Calculated properties

Calculations on Al₄NP₂As [R3m, rhombohedral] with DFT (LDA) yield a B0 of 95 GPa.
Calculations on Cd₄SSe₂Te [R3m, rhombohedral] with MN15-L yield a harmonic mean of the directional hole effective masses of 0.260 m₀.
Calculations on strontium aluminum telluride (SrAl₂Te₄) [I422, tetragonal] with DFT-r2SCAN yield a frequency of the lowest Γ-point optical mode (negative values denote imaginary frequencies) of 40.64 cm^-1, a mean clamped-ion dielectric constant of 6.414 and a n_avg (long-wavelength limit, mean over directions) of 2.533.
With PET-OMAD-S (machine-learned potential), we obtain for TaCuAl2 [P4/mmm] an elastic modulus C44 of 82.65 GPa, a ν (Hill average) of 0.279, a polycrystalline longitudinal sound velocity of 5.361 km/s, a polycrystalline transverse sound velocity of 2.971 km/s and a θD from elastic constants of 403.2 K.
With DFT-PBEsol, we obtain for Y₄ZrAl₅ intermetallic [P4/mmm, tetragonal] (remark: without LO-TO splitting) a highest Γ-point phonon frequency of 266 cm^-1.
Calculations on Ga3BP4 [R3m] (+2% uniaxial strain along [0001]) with DFT-r2SCAN yield a mean atomic volume of 18 Å³/atom.
With HISS+SOC, we obtain for Hg3SeTe2 [I-4m2] (-2.25% uniaxial strain along [100], other dimensions held) a ΔE vs. the undeformed cell of 4.247 meV atom⁻¹ and a tension-positive uniaxial stress of -1.863 GPa.
Calculations on α-NbPd₃ with DFT-PBEsol yield a frequency of the lowest Γ-point optical mode (negative values denote imaginary frequencies) of 154.5 cm^-1.
Calculations on nickel germanide [P6₃/mmc, hexagonal] (same cell size and shape as NiSn) with DFT-PBEsol (remark: without LO-TO splitting) yield a highest Γ-point phonon frequency of 232 cm^-1.
Calculations on Sc₂Zr₂CoNiZn₂ [I4mm, tetragonal] with PET-OMat-S (machine-learned potential) yield a B0 of 97 GPa.
With MS-B86bl, we obtain for gallium aluminum nitride (Ga₅AlN₆) [Cmmm, orthorhombic] ((001) in-plane biaxial strain of +2%) a mean atomic volume of 10 Å³/atom.
With HISS, we obtain for SrBi2O6 [P-31m] a calculated Eg (direct) of 3.575 eV.
With MS-PBEl, we obtain for Ga3AlP2Sb2 [P3m1] a density of electronic states g(E) within roughly 0.2 eV on either side of the Fermi level of 0.032 states/eV per atom.
Calculations on tantalum molybdenum nitride (TaMoN) [P4/nmm, tetragonal] with DFT-r2SCAN yield a density of electronic states g(E) within roughly 0.2 eV on either side of the Fermi level of 0.255 states/eV per atom, a Drude plasma energy ħω_p averaged over directions of 5.530 eV, an intraband plasma energy for polarisation parallel to the basal plane of 6.616 eV, a c-axis Drude plasma frequency of 2.053 eV, a mean ρ0 × λ over crystal directions of 13.20 10⁻¹⁶ Ω m² and a (ρλ)_ab of 9.297 10⁻¹⁶ Ω m².
With DFT-r2SCAN, we obtain for Sr2CaNi3Si6 [C2/m] a mass density of 4.200 g/cm³, a mean distance to the closest neighbouring atom of 2.526 Å, a cell length a of 6.742 Å, a b of 11.68 Å, a lattice parameter c of 6.058 Å and a β angle of the conventional unit cell of 111.8 °.
Calculations on 1T-TaTe2 [P-3m1] with vdW-DF-cx yield a frequency of the lowest Γ-point optical mode (negative values denote imaginary frequencies) of 113.3 cm^-1.
With DFT-r2SCAN, we obtain for Hg₃CdSSe₃ [R3m, rhombohedral] a mass density of 8.934 g/cm³, a mean distance to the closest neighbouring atom of 2.821 Å, a cell length a of 4.003 Å, a lattice parameter c of 39.51 Å and an avg. NN distance at the Hg site (6 neighbors) of 2.853 Å.
With GFN1-xTB (tight binding), we obtain for Al₄As₃Sb [R3m, rhombohedral] a mean atomic volume of 23 Å³/atom.
Calculations on Au₂Ga₂Te₃Se [C2, monoclinic] ((001) in-plane biaxial strain of -2.4%) with SevenNet-l3i5 (machine-learned potential) yield a ΔE vs. the undeformed cell of 5.161 meV atom⁻¹ and a mean in-plane stress (negative in compression) of -1.147 GPa.
With DFT-PBEsol, we obtain for wurtzite beryllium telluride (+1.5% equibiaxial strain in (11-20), other strain components zero) a ΔE vs. the undeformed cell of 4.083 meV atom⁻¹ and a mean in-plane stress (negative in compression) of 2.152 GPa.
With LAK, we obtain for gold indium sulfide (AuInS₂) [R-3m, rhombohedral] (remark: doubtful: it includes the strain energy of another functional's geometry) a formation energy from the elements of -0.7 eV/atom.
With r2SCAN+D4+SOC, we obtain for In6PSb5 [Pmm2] (remark: doubtful: it includes the strain energy of another functional's geometry) a formation energy from the elements of -0.2 eV/atom.
With DFT-r2SCAN, we obtain for BaIn₂ intermetallic [Imma, orthorhombic] a cell length a of 5.275 Å, a b of 8.611 Å, a lattice parameter c of 8.616 Å, a mass density of 6.229 g/cm³ and a mean distance to the closest neighbouring atom of 3.189 Å.
With DFT-HSE06, we obtain for cesium potassium rhodium hydride (Cs₂KRhH₆) [Fm-3m, cubic] a calculated energy band gap of 4.1 eV.
With DFT-PBEsol, we obtain for HfNbMo₂ intermetallic [Pm, monoclinic] a density of electronic states g(E) within roughly 0.2 eV on either side of the Fermi level of 0.956 states/eV per atom, an average Fermi velocity of 4.551 10⁵ m/s, an arithmetic mean of the Voigt and Reuss shear moduli of 65.73 GPa, an E_Hill of 177.2 GPa, a Drude plasma energy ħω_p averaged over directions of 6.692 eV and a mean ρ0 × λ over crystal directions of 6.599 10⁻¹⁶ Ω m².
With DFT-r2SCAN, we obtain for MgHg₅SSe₅ [Cm, monoclinic] a mean atomic volume of 27 Å³/atom.
With DD-RSH-CAM, we obtain for magnesium cadmium zinc sulfide (Mg₂CdZnS₄) [Amm2, orthorhombic] a calculated Eg (direct) of 4.107 eV.
Calculations on Cs2SI3ClBr2 [Fmm2] with DFT-HSE06 (remark: doubtful: it includes the strain energy of another functional's geometry) yield an energy of mixing ΔE_mix (reference states: Cs₂SCl₄Br₂ and Cs₂SI₄Br₂, both in space group I4/mmm) of 9.343 meV atom⁻¹.
Calculations on Hf₅GeN₈ [R-3m, rhombohedral] with DFT-PBEsol yield a formation energy from the elements of -1.3 eV/atom.
Experiment gives CdO (Fm-3m) at ambient pressure a volume of 12.95 Å³/atom (diffraction). With DFT-r2SCAN, we obtain for zinc blende cadmium(II) oxide (3 GPa) a mean atomic volume of 16 Å³/atom.
With DFT-PBEsol, we obtain for zirconium aluminum carbide (Zr₂AlC) [C2/m, monoclinic] a mean atomic volume of 17 Å³/atom.
With DFT-r2SCAN, we obtain for barium strontium iodide (BaSrI₄) [R-3m, rhombohedral] a calculated energy band gap of 3.8 eV.